[DFT-PBEsol] Y₃LaO₆ in Cm, +1.6% [001] uniaxial strain (remark: doubtful): electron effective mass m* = 1.42 mₑ
[DFT-PBE] In₂NAs in R3m, biaxial ε_∥ = +1%, (112̄0) plane: cell volume per atom = 22.5 Å3/atom
[MS2] TaWMo3P5 in P3m1 (remark: doubtful: it includes the strain energy of another functional's geometry): E_form = -0.59 eV per atom
[vdW-DF-cx] CdY₂S₄ thiospinel, biaxial ε_∥ = +1%, (001) plane: electron effective mass m* = 0.22 mₑ
[DFT-PBE] selenium in C2/m: cell volume per atom = 23.1 Å3/atom; vs measured: Se (P21/c): volume 28.47 Å³/atom (173 K, diffraction)
[PBE+U] Mn3CoF8 in P-4: lattice constant a = 5.244 Å, cell length c = 5.244 Å
[MACE-MPA-0 (machine-learned potential)] WFe₇ in Im3̄m: cell volume per atom = 12.1 Å3/atom
[PET-OMat-S (machine-learned potential)] Mn6InSn in P-6m2 (remark: not the ground state): E_form = 0.15 eV per atom
[optB88-vdW] Pd₃Mn₃AsP₂ in P6̄2m: net magnetic moment μ = 1.22 μ_B/atom
[DFT-PBEsol] AlGa₂N₃ in P3m1, +2.4% [0001] uniaxial strain: calculated E_g = 2.10 eV; vs measured: AlGa2N3 (alloy, P63mc): band gap 4.09 eV (film, photoluminescence peak)
[HSE06@PBE] ordered Bi₂Se₀.₅Te₂.₅, two-dimensional (2D) nanosheet, uniaxially strained in-plane by +3.6%, normal to a shortest lattice vector: calculated direct band gap = 1.554 eV
[SevenNet-l3i5 (machine-learned potential)] Li2BC2 in I4/mmm: E_form = 0.62 eV per atom
[PBEsol+U] barium manganate(V) in R3̄m: net magnetic moment μ = 0.31 μ_B/atom
[DFT-r2SCAN] Ag2Pb in Fm-3m, on the lattice of Mg2Pb: density of states within about 0.2 eV of the Fermi energy = 0.422 states/eV per atom, average Fermi velocity = 9.766 10⁵ m/s
[DFT-PBE] zirconium silicate in Cmmm, under 6 GPa: lattice constant a = 6.364 Å, b-axis length = 6.547 Å, cell length c = 2.963 Å, mass per unit volume = 4.931 g/cm^3, average nearest-neighbor distance ⟨d_NN⟩ = 1.851 Å; vs measured: ZrSiO4 (zircon, I41/amd) at ambient pressure: density 4500 kg/m³
[DFT (LDA)] SnPbO₂ in Cmc2₁ (remark: doubtful): m_h* (harmonic average over directions) = 1.562 mₑ
[PET-OMAD-S (machine-learned potential)] CoPt₃Si₄ in P2₁/m, biaxial ε_∥ = +2%, (010) plane: cell volume per atom = 14.1 Å3/atom
[SCAN] NbP in Fm-3m: cell volume per atom = 16.3 Å3/atom
[PET-MAD-S 1.6 (machine-learned potential)] CuAg₅Sb₂ in Pm: softest optical mode frequency at q = 0 (negative if unstable) = 39.59 1/cm
[DFT-PBE] cubic barium titanate, +1.5% [001] uniaxial strain: electron effective mass m* = 0.59 mₑ; vs measured: unstrained BaTiO3 (phase not stated): electron mass 10 m_e (smallest effective mass, slightly oxygen-deficient)
[DFT-PBEsol] InPbRbP₂ in P4̄m2: calculated E_g = 0.00 eV
[WC] fcc cobalt: net magnetic moment μ = 1.63 μ_B/atom; vs measured: saturation moment per atom 1.7 μB (fcc, bulk phase value)
[rigid-ion Morse (force field)] TiSi₃O₈ in R3m: cell volume per atom = 18.5 Å3/atom
[vdW-DF] PbZnSeTe in R3m (remark: without LO-TO splitting): highest-frequency Γ mode without LO–TO splitting = 157 1/cm